Calculated properties

## SnSi5 (space group P3m1), -1.2% biaxial strain in the (0001) plane
PET-OMAD-S (machine-learned potential) results
remark: without LO-TO splitting
top zone-centre optical mode: 478 1/cm

## IrMn (space group #12), (001)-plane biaxial strain: -1.5%
PET-OMat-S (machine-learned potential) results
average volume per atom: 13.0 A^3/atom
experiment: unstrained IrMn (P4/mmm): volume 13.53 Å³/atom (diffraction)

## Ti5MnSn3 (space group #193)
GGA-PBE results
maximum local spin moment: 0.030 Bohr magnetons

## In2BSb3 (space group Imm2), +2.4% uniaxial strain along [001]
GGA-PBE results
DOS within ~0.2 eV of EF: 0.073 states/eV per atom

## ZnCuIn4O8 (space group #216)
MACE-MPA-0 (machine-learned potential) results
vL (polycrystal): 5.430 km s⁻¹
transverse sound velocity vt of the polycrystalline aggregate: 2.799 km s⁻¹
Debye temperature from elastic constants: 394.7 K

## InGa4AlN6 (space group #8), (010)-plane biaxial strain: +2%
HSE06@PBE results
theoretical E_gap: 2.43 eV

## lead(II) titanate (space group #221), in the unit cell of PbSnO3
PET-MAD-S 1.6 (machine-learned potential) results
lowest zone-center optical phonon frequency (negative if imaginary): -311.1 1/cm

## Cd3SeTe2 (space group #156)
PET-OMAD-S (machine-learned potential) results
average volume per atom: 32.1 A^3/atom

## ZrTa2C3 (space group #10)
PET-OMAD-S (machine-learned potential) results
E_form: -0.81 eV per atom

## Ir7Pt (space group #65), (010)-plane biaxial strain: +2.4%
PBEsol+SOC results
DOS within ~0.2 eV of EF: 1.142 states/eV per atom

## cotunnite-type barium difluoride
HSE06@PBE results
theoretical E_gap: 9.35 eV
experiment: BaF2 (Fm-3m): band gap 10.5 eV

## MgHgSeTe (space group #25)
GGA-PBE results
Debye temperature from elastic constants: 163.6 K